Computed values

Within DFT-PBE, monoclinic GeSn<sub>2</sub>N<sub>4</sub> in P2<sub>1</sub>/m, no. 11 is found to have a calculated band gap E<sub>g</sub> of 0.89 eV.
trigonal Sn<sub>3</sub>ZrSe<sub>8</sub> in P-3m1, no. 164 (+1.5% uniaxial strain along [1-100]) was studied in PBE+D3(BJ), where its ⟨ε<sub>⊥</sub>⟩ equals -0.497 %.
FeCoB in Ima2 (-0.75% biaxial strain in the (001) plane) was studied in DFT (LDA) (remark: doubtful), where its average DOS within approximately ±0.2 eV of the Fermi level equals 0.813 states/eV per atom.
Within PET-OMat-S (machine-learned potential), CuAu-ordered GaAs<sub>0.5</sub>Sb<sub>0.5</sub> is found to have a bulk modulus of 51 GPa.
CoPtAl2 in P4/mmm was studied in SevenNet-0 (machine-learned potential), where its bulk modulus equals 169 GPa.
trigonal NbZrN<sub>2</sub> in P3m1, no. 156 (+4.5% shear strain between [11-20] and [1-100]) was studied in PET-MAD-S 1.6 (machine-learned potential), where its strain energy E<sub>s</sub> equals 7.659 meV atom⁻¹ and its σ<sub>shear</sub> equals 4.774 GPa.
Ag2GeO3 in Pmmn was studied in PBE+rVV10L (remark: doubtful), where its average DOS within approximately ±0.4 eV of the Fermi level equals 0.112 states/eV per atom.
Within DFT-PBEsol, TiGeSiO6 in P2 (-3% biaxial strain in the (001) plane, other dimensions held) is found to have a calculated band gap E<sub>g</sub> of 4.51 eV.
monoclinic Mn<sub>2</sub>P<sub>2</sub>O<sub>7</sub> in P2<sub>1</sub>/c, no. 14 was studied in DFT-HSE06 (remark: not the ground state), where its magnetic moment per atom equals 0.91 μB/atom.
Experiment gives MnS (Fm-3m) a volume of 17.82 Å³/atom (diffraction). α-MnS was studied in PET-OMat-S (machine-learned potential) (remark: not the ground state), where its average volume per atom equals 15.4 Å³/atom.
BaSrZr2O6 in P4/mmm was studied in DFT-PBEsol, where its total-energy difference E − E(ordered Amm2) equals 1.866 meV atom⁻¹.
hexagonal Pb<sub>2</sub>KPCl<sub>2</sub> in P-6m2, no. 187 (at 6 GPa) was studied in DFT-PBEsol, where its average volume per atom equals 24.7 Å³/atom.
rhombohedral HgIr<sub>4</sub>Mn<sub>2</sub>Ge in R-3m, no. 166 (-3% biaxial strain in the (0001) plane) was studied in DFT-PBE, where its relative change in the (0001) interplanar spacing equals 3.454 %.
An ultrathin sheet of Sb<sub>2</sub>Te<sub>3</sub> was studied in DFT (LDA), where its E<sub>vac</sub> − E<sub>VBM</sub> equals 5.14 eV.
orthorhombic MnTlSrO<sub>3</sub> in Cmce, no. 64 was studied in PBE+U, where its heat of formation equals -2.00 eV atom⁻¹.
Within DFT (LDA), orthorhombic ordered Ta<sub>0.5</sub>Nb<sub>0.5</sub>N in Imm2, no. 44 is found to have a calculated band gap E<sub>g</sub> of 0.00 eV.